DFT results

DFT (r2SCAN) run on Cs₂K(111) surface (space group P4₂/mnm) finished: E_surf = 0.08 J m-2
the study of adsorption in HSE06+D4 (starting from r²SCAN's structures) run on CuAg₅(11-2) surface (space group C2/m) finished: H* adsorption energy ΔE_ads (hybrid DFT, HSE06+D4) = -0.05 eV, ΔE_ads(CO) at the HSE06-D4 level = -0.75 eV, hydrogen adsorption energy minus CO adsorption energy from HSE06 with the D4 dispersion correction = 0.70 eV
hybrid DFT (HSE06) run on L21 Co₂FeGa finished: calculated band-gap energy = 0.00 eV; vs lab value: band gap 0 eV (metallic, no gap)
DFT (r2SCAN) run on KRh2O4 (space group Pmmn), (010) surface finished: work function = 1.38 eV
DFT (r2SCAN) run on MoGeSi (space group Cmcm) finished: mass density = 7.67 g/cm³, formation energy ΔEcp relative to the most competing phases = 60 meV/atom, E_coh per atom = 4.97 eV/atom, total density of states (TDOS) at EF = 0.07 per eV per atom
DFT (r2SCAN) run on Y₂ZrO₅ (space group Cmcm) finished: volume = 15.7 A^3/atom
DFT (r2SCAN) run on CaScMg₇Sn (space group Cmcm) finished: bulk modulus K = 42 GPa
DFT (r2SCAN) run on Ba4Zr3TiO12 (space group I4mm) finished: r2SCAN high-frequency relative permittivity = 4.77
r²SCAN+rVV10 run on V₄W₅Mo₃O₃₄ (space group P1) finished: net magnetic moment μ = 0.00 μ_B/atom
hybrid DFT (HSE06) run on stannite CuZn₂GaSe₄ finished: calculated smallest direct gap = 1.76 eV, calculated E_gap with SO coupling = 1.68 eV, mass density = 5.31 g/cm³, formation energy ΔEcp relative to the most competing phases = 3 meV/atom
DFT (r2SCAN) run on Ti₂AgC (space group P-3m1) finished: bulk modulus K = 129 GPa
DFT (r2SCAN) run on CaInN (space group P4/nmm), species: N2, start: crystal finished: relative mass loss Δm/m0 for the first N₂ release step = 4.1 %